DFT results

crystal & symmetry & system & theory & remark & result & lab value \\
\hline
Ga2Al2B3P7 & Imm2 & - & HSE06 & - & calculated direct band gap 1.336 eV; directionally averaged hole effective mass (harmonic mean) 0.316 m0 & - \\
pyrite-type SnO$_2$ & - & +0.75% shear strain between [110] and [001] & MS1 & - & calculated direct band gap 1.610 eV & unstrained SnO2 (P42/mnm): band gap = 3.54 eV \\
CaF2 & Pnma & - & HSE06 & - & calculated direct band gap 9.859 eV & CaF2 (Fm-3m): smallest direct gap = 12.1 eV (far-UV reflectance) \\
ordered In$_{0.5}$Al$_{0.5}$P$_{0.75}$As$_{0.25}$ & P$\bar{4}$m2 & +1.5% uniaxial strain along [110] & HSE06 & - & calculated direct band gap 1.847 eV; strain energy per atom 1.265 meV per atom; uniaxial tensile stress (negative in compression) 1.167 GPa & - \\
BaO$_3$ & Aea2 & at 7.5 GPa & HSE06 & - & calculated direct band gap 4.947 eV & - \\
Zn5STe4 & R3m & - & HSE06 & - & calculated direct band gap 1.475 eV & - \\
Al2AsSb & P3m1 & - & PBE0 & - & calculated direct band gap 1.566 eV & - \\
zinc-blende CdTe & F$\bar{4}$3m & +1% uniaxial strain along [001] & PBEsol+D3(BJ) & - & calculated direct band gap 0.725 eV & unstrained CdTe (zincblende, F-43m): band gap = 1.43 eV (298 K) \\
Cd5Hg3S8 & P3m1 & -1% biaxial strain in the (0001) plane & r²SCAN50 & - & calculated direct band gap 3.673 eV & - \\
P$_2$Se & P2$_1$/m & - & mBEEF & - & calculated direct band gap 0.899 eV & - \\
ordered In$_{0.75}$Al$_{0.25}$As & P3m1 & on the lattice of In3AlP4 & HSE06 & - & calculated direct band gap 1.464 eV & - \\
SnS2 & Ibam & - & rev-vdW-DF2 & - & calculated direct band gap 1.746 eV & SnS2 (CdI2 type, P-3m1): smallest direct gap = 2.88 eV (single crystal, forbidden direct transitions, optical absorption) \\
Ga3AlBN5 & R3m & - & HISS+SOC & - & calculated direct band gap 4.840 eV; directionally averaged hole effective mass (harmonic mean) 0.598 m0 & - \\
MoSSe & Cm & +2.25% biaxial strain in the (100) plane, other dimensions held & GFN1-xTB (tight binding) & doubtful: it relaxed to a cell whose proportions differ from the given one's by over 8% & calculated direct band gap 1.093 eV & - \\
MgCd$_2$Zn$_3$Se$_6$ & P3m1 & on the lattice of MgCd2Zn3S6 & PBEsol & - & calculated direct band gap 1.045 eV & - \\
Al$_2$CO & P$\bar{4}$m2 & +4.5% biaxial strain in the (001) plane & r²SCAN+D3(BJ) & - & calculated direct band gap 2.250 eV & - \\